Simulation summary

[PET-MAD-S 1.6 (machine-learned potential)] InGa2P3 in P3m1: cell volume per atom = 22 Å³ per atom
[DFT (r2SCAN)] zinc-blende HgSe in F-43m, +2.4% biaxial strain in the (001) plane: cell volume per atom = 30 Å³ per atom [observed: unstrained HgSe (F-43m): volume = 28.15 Å³/atom (diffraction)]
[PET-OMAD-S (machine-learned potential)] Au3Mg in Pm-3m: cell volume per atom = 17 Å³ per atom [observed: Au3Mg (Cmcm): volume = 16.92 Å³/atom (diffraction)]
[rev-vdW-DF2] ordered W0.5Mo0.5Se1.5Te0.5 in P3m1, No. 156, biaxially strained by +1.6% in the (0001) plane: cell volume per atom = 22 Å³ per atom
[MACE-MPA-0 (machine-learned potential)] ScGa2In3N6 in C2/m, No. 12, [001] axis strained uniaxially by +1%: cell volume per atom = 12 Å³ per atom
[DFT (PBEsol)] AlTiNbO6 in P4_2nm, No. 102, [110] axis strained uniaxially by +2%: cell volume per atom = 10 Å³ per atom
[SevenNet-0+D3(BJ) (machine-learned potential)] MoSTe in R3m, No. 160: cell volume per atom = 20 Å³ per atom
[rigid-ion Morse (force field)] ordered Ge0.25Si0.75O2 in C2, No. 5: cell volume per atom = 14 Å³ per atom
[SevenNet-0 (machine-learned potential)] pre-perovskite PbTiO3: cell volume per atom = 15 Å³ per atom [observed: volume = 14.65 Å³/atom (293 K, diffraction)]
[DFT-LDA] ordered Zr0.25Ti0.75Si2 in C222, No. 21: cell volume per atom = 14 Å³ per atom
[DFT (PBE)] Ge3Si3N8 in R-3m: cell volume per atom = 9 Å³ per atom
[rigid-ion Morse (force field)] rutile SnO2: cell volume per atom = 12 Å³ per atom [observed: volume = 11.91 Å³/atom (diffraction)]
[DFT (PBEsol)] nickeline (NiAs) in P6_3/mmc, No. 194: cell volume per atom = 14 Å³ per atom [observed: volume = 14.07 Å³/atom (diffraction)]
[DFT (r2SCAN)] ScSi2NbO8 in I-4m2, No. 119: cell volume per atom = 10 Å³ per atom
[DFT (PBEsol)] PtNi3Ge4 in Cmmm, No. 65: cell volume per atom = 13 Å³ per atom
[DFT (PBE)] LuGaAl2O6 in R3, No. 146: cell volume per atom = 10 Å³ per atom